SnGe5Te6 in Pm; DFT (PBEsol); average volume per atom 27.1 A^3/atom
Cu2CdSnO4 in P-3m1; PET-OMat-S+D3(BJ) (machine-learned potential); average volume per atom 12.9 A^3/atom
paraelectric LiNbO3, -1.5% biaxial strain in the (11-20) plane; PET-OMAD-S (machine-learned potential); average volume per atom 10.4 A^3/atom; vs lab value: unstrained LiNbO3 (R-3c): volume 10.29 Å³/atom (diffraction)
bct Sn in I4/mmm; DFT (PBEsol); average volume per atom 26.5 A^3/atom; vs lab value: volume 29.51 Å³/atom (diffraction)
CsBe2BO3F2 in R32; SevenNet-l3i5 (machine-learned potential); average volume per atom 14.2 A^3/atom; vs lab value: volume 13.58 Å³/atom (293 K, diffraction)
La4SbBi3 in Pm-3m; AM05; average volume per atom 35.0 A^3/atom
CrNbN2 in Imma; DFT (PBEsol); average volume per atom 9.6 A^3/atom
HfNbTi2O8 in Cmm2, +1% uniaxial strain along [100]; DFT (PBEsol); average volume per atom 11.3 A^3/atom
ordered CuGa0.5Al0.5Te2 in I-4, -1.2% uniaxial strain along [100]; MACE-MPA-0+D3(BJ) (machine-learned potential); average volume per atom 27.0 A^3/atom
CdSbSnI in Pmmn, at 1 GPa; DFT (LDA); average volume per atom 28.4 A^3/atom
TiMoN2 in P4/mmm; revTPSS; average volume per atom 9.8 A^3/atom
GeSi5 in I-4m2; DFT (LDA); average volume per atom 20.2 A^3/atom
AlGaO3 in R-3, -3% biaxial strain in the (0001) plane; PET-OMat-S (machine-learned potential); average volume per atom 9.0 A^3/atom
Ag2PbSiS4 in C2/m; DFT (PBE); average volume per atom 22.2 A^3/atom
Ba2PbSnO6 in P4/mmm; DFT (PBEsol); average volume per atom 14.8 A^3/atom
MgFeF4 in Cmmm, -0.75% uniaxial strain along [001]; rSCAN; average volume per atom 11.3 A^3/atom
KZn13 in Fm-3c; DFT (PBEsol); average volume per atom 15.9 A^3/atom; vs lab value: volume 16.94 Å³/atom (diffraction)
ordered Zr0.5Ti0.5O2 in Cmmm, -1.6% biaxial strain in the (100) plane; rigid-ion Morse (force field); average volume per atom 11.4 A^3/atom
ordered GeZr0.5Ti0.5O4 in Pmm2; MACE-MPA-0 (machine-learned potential) (remark: doubtful: it relaxed to a cell whose proportions differ from the given one's by over 8%); average volume per atom 12.4 A^3/atom
Ru2CuAl6 in C2/m, at 10 GPa; optB88-vdW; average volume per atom 13.4 A^3/atom
Al3GaO6 in Cm; DFT (r2SCAN); average volume per atom 9.7 A^3/atom
fluorite-type NiSi2, +1% uniaxial strain along [111]; GFN1-xTB (tight binding); average volume per atom 15.0 A^3/atom; vs lab value: unstrained NiSi2 (Fm-3m): volume 13.17 Å³/atom (diffraction)
Zr4Ti3N7 in C2/m, +2% biaxial strain in the (001) plane; DFT (PBEsol); average volume per atom 11.1 A^3/atom
Ba4Cu2P3Cl3 in C2/m; DFT (PBEsol); average volume per atom 28.5 A^3/atom
Co2HfSi2 in I4/mmm, -4.5% biaxial strain in the (001) plane; DFT (PBE); average volume per atom 12.7 A^3/atom
InGa2P2As in I-4m2; GFN1-xTB (tight binding); average volume per atom 23.7 A^3/atom
CsMnP in P4/nmm, no spin; DFT (PBE); average volume per atom 31.9 A^3/atom; vs lab value: CsMnP (P4/nmm): volume 26.67 Å³/atom (diffraction)
Cs2LiCoF6 in R-3m, -1% biaxial strain in the (0001) plane; DFT (PBEsol); average volume per atom 15.3 A^3/atom
SrZn2Sb2 in P-3m1, -3% uniaxial strain along [11-20]; RPBE; average volume per atom 28.9 A^3/atom; vs lab value: unstrained SrZn2Sb2 (P-3m1): volume 27.06 Å³/atom (diffraction)
ordered GeS0.25Se0.5Te0.25 in Pm, +3% uniaxial strain along [010]; rev-vdW-DF2; average volume per atom 24.3 A^3/atom
PbCd3Se4 in Cm, +1.2% biaxial strain in the (100) plane; PET-OMat-S+D3(BJ) (machine-learned potential); average volume per atom 29.2 A^3/atom
NbWCAs in Pmma; PET-MAD-S 1.6 (machine-learned potential); average volume per atom 14.2 A^3/atom